rock-salt burnt lime was studied in r2SCAN, where its formation energy from the elements equals -3.22 eV/atom. Experimentally, it has a formation enthalpy of -635.09 kJ/mol (lime, 298 K, calorimetry).
Zr₃SSe₅ [P3m1, no. 156] was studied in GW (G0W0@HSE06), where its calculated min. direct gap equals 2.022 eV.
Within PBEsol, Cs3TlIn2O6 [C2/m] is found to have a longitudinal acoustic velocity (polycrystalline average) of 4.296 km s⁻¹, a speed of sound (shear waves, polycrystal) of 2.254 km s⁻¹ and an elastic Debye temperature θD of 291.5 K.
zinc-blende ZnSe [F-43m] (+1.5% uniaxial strain along [111]) was studied in GAM, where its E(ε) − E(0) equals 1.272 meV atom⁻¹ and its applied uniaxial stress (σ > 0 for tension) equals 1.215 GPa.
Pt₄TiGa₃Ge₄ [P4̄3m, no. 215] was studied in PBEsol, where its formation energy from the elements equals -0.56 eV/atom.
Sr₂RhAg [P4/mmm, no. 123] was studied in PBEsol, where its bulk elastic modulus equals 44 GPa.
Pb7Ge4Si [P3m1] (on the lattice of Sn7Ge4Si) was studied in PBEsol, where its electronic density of states near the Fermi level (within about 0.4 eV) equals 0.293 states/eV per atom.
Within HSE06, Y₂AlSi₂ [Immm, no. 71] is found to have a V/N of 20.2 Å³/atom. Experimentally, it has a volume of 20.17 Å³/atom (diffraction).
Within r2SCAN, Ca₂CuZnO₄ [P4/mmm, no. 123] (remark: without LO-TO splitting) is found to have a top zone-centre optical mode of 771 cm^-1.
Within r2SCAN, B2 MnPd (+1.2% equibiaxial strain in (001)) (remark: not the ground state) is found to have an electronic density of states near the Fermi level (within about 0.2 eV) of 0.399 states/eV per atom, an electron spin polarization in an energy window around EF of -34.36 %, a maximum spin magnetic moment on a single atom of 4.226 Bohr magnetons and an average in-plane stress (tensile positive) of -1.419 GPa. As measured, unstrained MnPd (P4/mmm) has an ordered moment of 4.4 μB (for Mn, neutron diffraction).
Within AM05, niobium diphosphide [C2/m, no. 12] (+0.5% equibiaxial strain in (001)) is found to have a V/N of 15.6 Å³/atom.
Ni₂PdS₄ [Cmmm, no. 65] (P = 12 GPa) was studied in PBEsol+DMFT, where its largest long-lived d-shell local moment in the paramagnetic state equals 0.186 Bohr magnetons, its maximum equal-time d-shell moment equals 1.093 Bohr magnetons and its quasiparticle mass enhancement 1/Z equals 1.327.